DFT results

SnPtS2Se2 (space group P2/m), neutral vacancy on the Se sublattice, 24-atom cell, chemical potentials of the pure elements by rev-vdW-DF2 → formation energy 1.9 eV
titanium disilicide, (001)-oriented slab, ~9 Å thick, outermost Ti replaced by Zr by PW91 → DOS within ~0.2 eV of E_F 0.620 states/eV per atom
rock-salt indium nitride(110) surface (space group Fm-3m), t_film = 11.5 Å by PBEsol → computed band-gap energy 0.0 eV [lab value: bulk InN (P63mc): band gap 0.7 eV (300 K, direct)]
alpha-arsenic telluride, 2D sheet, 1 ML by r2SCAN+D3(BJ) → mean NN distance 2.698 Å, thickness d from the bottommost to the topmost atom 6.138 Å, unit cell dimension a 4.002 Å, cell length b 10.12 Å
Sb2SeTe2 (space group R3m), Ge-for-Sb substitution (next to 3 Se and 3 Te), on 1 of 14 sublattice sites by PBE+D3(BJ) → unit cell dimension a 4.162 Å, cell length c 29.18 Å, mean distance between the dopant and its 6 nearest neighbours 2.907 Å, volume change per atom -1.056 %
rock-salt LiCl (space group Fm-3m) by RPBE+D3 → volume 17 Å^3/atom [lab value: volume 17.00 Å³/atom (diffraction)]
Nb6AlSb (space group Pm-3), neutral vacancy on the Al sublattice, supercell size: 32 atoms by PBE → DOS within ~0.4 eV of E_F 1.140 states/eV per atom
h-magnesium oxide(10-10) surface, t_film = 12.2 Å by rSCAN (remark: doubtful: it includes the strain energy of another functional's geometry) → surface energy per unit area 1.2 J m⁻² [lab value: MgO (Fm-3m): mean surface energy 1 J/m² (298 K)]
alpha-quartz beryllium fluoride(0001) surface, t_film = 7.0 Å by r2SCAN → electron affinity 2.1 eV
β-lithium antimonide(110) surface, t_film = 11.5 Å by PBEsol → valence band maximum below the vacuum level 4.0 eV [lab value: Li3Sb (α, Na3As type, P63/mmc): ionisation energy 3.9 eV (photoemissive threshold)]
LaIr3B2 (space group P6/mmm) by rSCAN → DOS within ~0.4 eV of E_F 0.347 states/eV per atom
Cu2TlSe2(100) surface (space group I4/mmm), t_film = 5.7 Å by r2SCAN+SOC (remark: doubtful: it includes the strain energy of another functional's geometry) → surface energy per unit area 0.4 J m⁻²